DFT results

formula	space group	system	functional	remark	result	expt.
CuCl2	Pnnm	-	rev-vdW-DF2	-	mean atomic volume 22.6 Å3/atom	CuCl2 (C2/m): volume = 21.92 Å³/atom (diffraction)
nickel orthotellurate	R3, #146	-	DFT (PBEsol)	not the ground state	magnetic moment 0.60 μB per atom	-
aluminium niobate	P4̄m2, #115	-	MACE-MPA-0 (machine-learned potential)	doubtful: the cell is unstable against strain in DFT	second-order elastic constant C11 332.0 GPa; second-order elastic constant C12 256.9 GPa; second-order elastic constant C13 78.20 GPa; second-order elastic constant C33 265.2 GPa; second-order elastic constant C44 -426.2 GPa	-
Cs3Cl2Br	Immm	-	DFT (PBEsol)	-	bulk modulus B_0 14 GPa	-
NbWS₄	-	2D form, uniaxially strained in-plane by +1%, normal to a shortest lattice vector	DFT (PBE)	-	work function 5.90 eV	-
ScInAl2N4	Pm	+1.5% biaxial strain in the (100) plane	SevenNet-l3i5+D3(BJ) (machine-learned potential)	-	mean atomic volume 12.6 Å3/atom	-
K6NiO4	P63mc	-	PBE+U	-	maximum local spin moment 1.770 Bohr magnetons	-
cubic BZO	-	(110)-plane biaxial strain: +2.4%, cell clamped out of plane	PET-MAD-S 1.6+D3(BJ) (machine-learned potential)	-	lowest zone-center optical phonon frequency (negative if imaginary) 76.66 1/cm	-
AuPdCo₂Ge₄	Pm, #6	-	r2SCAN meta-GGA	-	D(E) averaged from about 0.2 eV below to about 0.2 eV above E_F 0.409 states/eV per atom	-
Ti₂SnO₆	C222, #21	-	DFT (PBEsol)	-	ρ 2.748 g/cc; mean nearest-neighbour distance 1.816 Å; unit cell dimension a 5.736 Å; lattice parameter b 10.24 Å; c-axis lattice parameter 6.388 Å; average Ti-site bond length (4 nearest neighbors) 1.802 Å	-
NbTa	Pm-3m	-	rSCAN	without LO-TO splitting	ω_max(Γ) 190 1/cm	-
gallium niobate	C2/m, #12	-	DFT (PBEsol)	-	mean atomic volume 12.4 Å3/atom	GaNbO4 (C2): volume = 12.59 Å³/atom (diffraction)
InAl3P4	P3m1	+2% biaxial strain in the (11-20) plane	PBEsol0	-	theoretical electronic band gap 2.60 eV	-
Sn₃CGe₂	I4̄m2, #119	-	DFT (PBE)	-	ρ 5.723 g/cc; mean nearest-neighbour distance 2.486 Å; unit cell dimension a 4.106 Å; c-axis lattice parameter 17.68 Å; average distance from the Sn site to its first coordination shell 2.486 Å	-
Ta₂NbMoP₄	Pmm2, #25	-	PET-OMAD-S (machine-learned potential)	-	mean atomic volume 15.1 Å3/atom	-
Pt₃SSe₅	-	2D form	DFT (PBE)	doubtful	ionisation energy 5.62 eV	-